DFT (PBEsol) gives Ag₂PbSe₂O₈ (R-3m, no. 166) (remark: doubtful: the cell is unstable against strain in DFT) a stiffness matrix element C11 of 83.09 GPa, a stiffness matrix element C12 of 55.71 GPa, a stiffness matrix element C13 of 54.67 GPa, a stiffness matrix element C33 of 97.31 GPa and a stiffness matrix element C44 of -10.23 GPa.

In the lab, BaTa2O6 (orthorhombic) shows a band gap of 4.1 eV. HISS predicts that BaTa2O6 (Pbam) has a computed energy gap of 5.22 eV.

DFT (PBEsol) gives Ca₄AsSeSCl (I-4m2, no. 119) ([100] axis strained uniaxially by +1%) (remark: doubtful) an ε(0) of 13.4.

DFT (PBEsol) predicts that SnB (R3m, no. 160) has an in-plane ρ0 × λ (⊥ c) of 9.520 10⁻¹⁶ Ω m² and a c-axis resistivity scaling figure of merit (ρ0λ) of 17.21 10⁻¹⁶ Ω m².

HSE06 hybrid DFT predicts that Au₂AgGa (I4/mmm, no. 139) (using the Pt₂AgGa cell parameters) has a computed energy gap of 0.00 eV.

DFT (PBEsol) predicts that Cu₂MgSiSe₂Te₂ (C2, no. 5) (remark: doubtful) has an ε(0) of 12.0.

HSE06 hybrid DFT gives Ba₈Ge₂AsP (I4/mmm, no. 139) a DOS near EF (about ±0.4 eV) of 0.460 states/eV per atom, a VRH shear modulus G of 12.75 GPa, a Young's modulus (Voigt–Reuss–Hill average) of 32.90 GPa, a highest zone-center phonon frequency of the computed cell of 169.6 cm^-1, an energy relative to the composition-weighted average of Ba₄GeP and Ba₄GeAs in their P4/mmm forms of 0.463 meV/atom and a Poisson's ratio (Voigt–Reuss–Hill average) of 0.290.

MACE-MPA-0 (machine-learned potential) gives KIrSe₂ (P-3m1, no. 164) (remark: without LO-TO splitting) a highest optical phonon frequency at Γ of 200 cm^-1.

rVV10 gives ordered W₀.₂₅Mo₀.₇₅S₂ (P-6m2, no. 187) (sheared by +3.38% between the [1-100] and [0001] axes) an energy relative to the unstrained structure of 0.886 meV/atom and a shear stress σs of 0.429 GPa.

r2SCAN meta-GGA predicts that Mg₃CdZn₂S₆ (P3m1, no. 156) (remark: doubtful) has a phonon thermal conductivity along the c-axis at 300 K of 4.829 W/m·K.

DFT (PBEsol) predicts that In₃Al₄Sb₇ (R3m, no. 160) has a computed energy gap of 0.50 eV.

Measurements on ScSe (Fm-3m) find a volume of 20.09 Å³/atom (diffraction). r2SCAN meta-GGA predicts that B1 scandium monoselenide has a volume per atom of 20.3 Å^3/atom.